DFT results

Compound, Symmetry, Case, experimental value, Method, Remark, Result
cementite (iron carbide), -, "(1 0 0) surface plane, thickness t = 7.5 Å", -, DFT (PBE), -, total magnetic moment per atom 1.6 μB/atom
triclinic H2Zn4AsPO10, P1, -, -, DFT (LDA), -, theoretical energy gap 2.8 eV
(1 1 0)-oriented B2 AuLu surface, Pm-3m, thickness t = 10.0 Å, -, PET-MAD-S 1.6 (machine-learned potential), -, surface energy 1.3 J/m^2
HgPb2SnS4, P2/m, -, -, DFT (PBEsol), -, volume per atom 24 Å³/atom
orthorhombic ordered Ge0.25Si0.75O2, Pmmm, "neutral V_O (site 4 of 4), cell size N_atoms = 36", -, DFT (PBE), -, average outward breathing displacement of the defect's nearest neighbours -0.017 Å; maximum change in position of a host atom 0.086 Å
(11-20)-oriented α-lithium gallium oxide surface, R-3m, thickness t = 5.8 Å, -, DFT (PBEsol), doubtful: it includes the strain energy of another functional's geometry, surface energy 1.9 J/m^2
(11-20)-oriented trigonal AlGa2PAs2 surface, P3m1, thickness t = 4.0 Å, -, DFT (PBE), -, theoretical E_g (direct) 1.894 eV
hcp yttrium, P6_3/mmc, -, "a = 3.648, c = 5.732 Å (literature value to which the La-Y film series was scaled)", DFT (r2SCAN), -, unit cell dimension a 3.685 Å; unit-cell edge length c 5.703 Å
monoclinic ordered TiSi0.5Ge0.5, C2/m, with +2.4% equibiaxial strain parallel to (001) in the ordered crystal's frame, -, DFT (PBE), -, average DOS within approximately ±0.4 eV of the Fermi level 0.615 states/eV per atom
tetragonal Zr2Ba3O7, I4/mmm, "P_O (site 3 of 3), site fraction 1/14", -, DFT (r2SCAN), doubtful, net spin magnetic moment per cell 0.335 Bohr magnetons; largest single-site spin moment (m_max) 0.126 Bohr magnetons
orthorhombic In2Ca2O5, Ima2, "Hg_In (4-fold site), site fraction 1/8", -, DFT (PBEsol), doubtful: it includes the strain energy of another functional's geometry, substitutional energy 3.8 eV
tetragonal FeBiO2S, P4mm, "neutral Bi_Fe, cell size N_atoms = 30", -, hybrid DFT (HSE06), -, theoretical largest energy gap near the Fermi level 1.423 eV; theoretical energy gap between occupied and unoccupied states 1.423 eV; net spin magnetic moment per cell 5 Bohr magnetons; largest single-site spin moment (m_max) 3.825 Bohr magnetons
ScZnAlO4, R3m, -, -, HSEsol, -, theoretical E_g (direct) 4.133 eV
GeBiSbTe4, R3m, -, "GeBiSbTe4 (trigonal, R-3m): band gap = 0.2 eV", DFT (LDA), -, theoretical E_g (direct) 0.325 eV
cubic ordered Mg0.5Cd0.5Ag, Fm-3m, -, -, LDA (VWN), -, average DOS within approximately ±0.2 eV of the Fermi level 0.262 states/eV per atom; avg. Fermi velocity v_F 13.77 10⁵ m/s
trigonal TaSi2 (tantalum disilicide), P3_112, "neutral V_Si, cell size N_atoms = 27", -, DFT (PBE), -, average outward breathing displacement of the defect's nearest neighbours -0.025 Å; maximum change in position of a host atom 0.122 Å
tetragonal ordered Al0.75In0.25, I4/mmm, "Pb_In, site fraction 1/9", -, r2SCAN+D3(BJ), doubtful, average DOS within approximately ±0.4 eV of the Fermi level 0.365 states/eV per atom
monoclinic ordered Cd0.4Zn0.6S0.8Se0.2, Cm, "Br_S (site 4 of 4), site fraction 1/12", -, PBE+D4, -, substitutional energy 1.4 eV
monoclinic Ag (elemental silver), C2/m, "(1 0 0) surface plane, thickness t = 7.3 Å", Ag (Fm-3m): work function = 4.6 eV ((100) face), DFT (PBE), -, WF 4.2 eV
PdS2, Pbca, -, "a = 5.46, b = 5.541, c = 7.531 Å (powder, on the paper's own axes)", PBE+D3(BJ), -, unit cell dimension a 5.516 Å; b lattice parameter 5.580 Å; unit-cell edge length c 7.084 Å
orthorhombic TiSi (titanium monosilicide), Cmmm, "(1 0 0) surface plane, thickness t = 7.3 Å", -, BLYP, doubtful: it includes the strain energy of another functional's geometry, surface energy 0.9 J/m^2
Cs2SnPbCl3Br3, Pm, -, -, DFT (LDA), doubtful: it includes the strain energy of another functional's geometry, ΔH_f -1.5 eV atom⁻¹
orthorhombic Mo2WTaP4, Amm2, "S_P (next to 3 Mo, 1 Ta and 2 W), dopant: S, 12.5%", -, MS2, -, average DOS within approximately ±0.4 eV of the Fermi level 0.463 states/eV per atom
monoclinic Al3ScYN5, Cm, -, -, DFT (PBEsol), -, average distance between Sc and its 6 nearest neighbours 2.207 Å; average distance between Al and its 6 nearest neighbours 2.121 Å
(11-20)-oriented trigonal Zn2BeSSe2 surface, P3m1, thickness t = 7.6 Å, -, DFT (r2SCAN), -, ionisation energy 6.1 eV
2H-tantalum(IV) sulfide, -, "2D form, layer count 3", -, PBE+D3(BJ), -, average nearest-neighbor distance 2.468 Å; z_max − z_min of the atomic positions 14.91 Å; mean layer spacing 5.882 Å
wurtzite ZnO, P63mc, "(10-10) surface, 8.5 Å film", -, rigid-ion Morse (force field), -, surface energy 1.2 J/m^2
trigonal Sn2CuCo, P-3m1, -, -, DFT (PBEsol), -, ΔH_f -0.1 eV atom⁻¹
(0 0 1)-oriented orthorhombic Al2Ni surface, Immm, thickness t = 16.0 Å, -, DFT (PBE), -, average nearest-neighbor distance 2.558 Å; film thickness t from the outermost nuclear positions 14.77 Å; closest atom–atom distance 2.539 Å
Pt5S2Se8, P1, -, -, GFN1-xTB (tight binding), -, average DOS within approximately ±0.4 eV of the Fermi level 0.295 states/eV per atom
ScIn3O6, R3, "Cd substituting for Sc, 1 in 4", -, MACE-MPA-0 (machine-learned potential), -, substitutional energy 6.7 eV
Ge2Sb4Se3Te5, Cm, "sheet, 2 layers", -, DFT (r2SCAN), doubtful, electron affinity (EA) 5.8 eV